Computed values

Task: estimate the DFT (r2SCAN) result for Ba$_{2}$PoO$_{4}$ (space group I4/mmm).
Answer: computed E$_{P}$ at the smallest direct gap 2.88 eV

Q: What does DFT (PBE) give for Li$_{2}$YAu$_{4}$ (space group I4/mmm)?
A: The mass density is 11.33 g cm⁻³, the energy above the lowest-energy combination of other phases is 15 meV atom⁻¹, the crystal binding energy relative to isolated atoms is 3.47 eV atom⁻¹ and the D(E$_{F}$) is 0.46 per eV per atom.

Q: What does DFT (r2SCAN) give for strontium yttrate (space group Pnma)?
A: The atomic volume is 15 A^3/atom.
Experiment gives it a volume of 14.58 Å³/atom (diffraction).

Task: estimate the the Bethe-Salpeter equation (on r²SCAN's bands, from G0W0's gap) result for Cs$_{2}$Se$_{2}$O$_{5}$ (space group C2/c) (gap: G0W0).
Answer: computed E$_{opt}$ (lowest bright exciton, QP gap from G0W0) 4.48 eV

Task: estimate the r²SCAN+rVV10 result for CsAlTe$_{2}$ (space group I4/mcm).
Answer: magnetic moment 0.0 μB per atom

Task: estimate the r²SCAN+rVV10 result for CdIr2Te4 (space group Fd-3m).
Answer: min. optical phonon freq. (Γ point) 68 cm⁻¹ and maximum vibrational wavenumber 202 cm⁻¹

Q: What does rev-vdW-DF2 give for CuAsTe (space group P21/c)?
A: The magnetic moment is 0.0 μB per atom.

Q: What does r²SCAN+rVV10 give for ordered BaMg$_{1.5}$Zn$_{0.5}$ (space group R$\bar{3}$m)?
A: The heat of formation is -0.1 eV atom⁻¹.